Simulation summary

With DFT-PBEsol, we obtain for cubic BaSnO3 ([111] axis strained by +1%, remaining dimensions unchanged) (remark: without LO-TO splitting) a highest zone-center phonon frequency of 599 cm⁻¹. Experiment gives BaSnO3 (cubic perovskite, Pm-3m) a highest zone-centre phonon of 723 cm⁻¹ (single crystal, LO3 mode, flux-grown, far-IR spectroscopy).
Calculations on cubic NaH (Fm-3m) (under biaxial strain of -2.25% in the (001) plane, other dimensions fixed) with DFT-PBEsol (remark: without LO-TO splitting) yield a highest zone-center phonon frequency of 595 cm⁻¹. Measurements on unstrained NaH (Fm-3m) find a highest zone-centre phonon of 500.3 cm⁻¹ (powder, zone-centre TO phonon).
Calculations on monoclinic MgScGaSnN4 (Pm) with DFT-PBEsol (remark: without LO-TO splitting) yield a highest zone-center phonon frequency of 677 cm⁻¹.
With DFT-PBE, we obtain for rhombohedral MoTiN2 (R-3m) (remark: without LO-TO splitting) a highest zone-center phonon frequency of 580 cm⁻¹.
With DFT-PBE, we obtain for rhombohedral GaAlN2 (R-3m) (remark: without LO-TO splitting) a highest zone-center phonon frequency of 665 cm⁻¹.
Calculations on hexagonal CaGa2P2 (P63/mmc) with DFT-PBE (remark: without LO-TO splitting) yield a highest zone-center phonon frequency of 315 cm⁻¹.
With DFT-PBEsol, we obtain for a sheet of FeSe (+2% biaxial strain in its plane) (remark: doubtful; without LO-TO splitting) a highest zone-center phonon frequency of 334 cm⁻¹.
With PET-OMAD-S (machine-learned potential), we obtain for hexagonal-diamond Ge (P63/mmc) (+3% uniaxial strain along [11-20]) (remark: without LO-TO splitting) a highest zone-center phonon frequency of 278 cm⁻¹. When unstrained Ge (4-layer polytype, P63/mmc) is measured, the highest zone-centre phonon is 299 cm⁻¹ (powder, Raman).
With PET-MAD-S 1.6 (machine-learned potential), we obtain for TiNbSi4 (P21/m) (remark: without LO-TO splitting) a highest zone-center phonon frequency of 455 cm⁻¹.
Calculations on tetragonal Sr2TiNbO6 (I4/m) with SevenNet-0 (machine-learned potential) (remark: without LO-TO splitting) yield a highest zone-center phonon frequency of 670 cm⁻¹.
Calculations on rhombohedral In3AlO6 (R3) with DFT (LDA) (remark: without LO-TO splitting) yield a highest zone-center phonon frequency of 646 cm⁻¹.
Calculations on monoclinic In2ScAlN4 (Pm) (keeping the In2GaAlN4 lattice) with DFT-PBEsol (remark: without LO-TO splitting) yield a highest zone-center phonon frequency of 686 cm⁻¹.
Calculations on LiPdGa2 (Fm-3m) (+2.4% biaxial strain in the (001) plane) with PET-MAD-S 1.6 (machine-learned potential) (remark: without LO-TO splitting) yield a highest zone-center phonon frequency of 366 cm⁻¹.
Calculations on orthorhombic GaAlNP (Pmm2) with MACE-MPA-0 (machine-learned potential) (remark: without LO-TO splitting) yield a highest zone-center phonon frequency of 498 cm⁻¹.
Calculations on rhombohedral Mg2Zn3O5 (R3m) with SevenNet-0 (machine-learned potential) (remark: without LO-TO splitting) yield a highest zone-center phonon frequency of 591 cm⁻¹.
With PET-OMAD-S (machine-learned potential), we obtain for rhombohedral GeHfCSn (R3m) (remark: without LO-TO splitting) a highest zone-center phonon frequency of 687 cm⁻¹.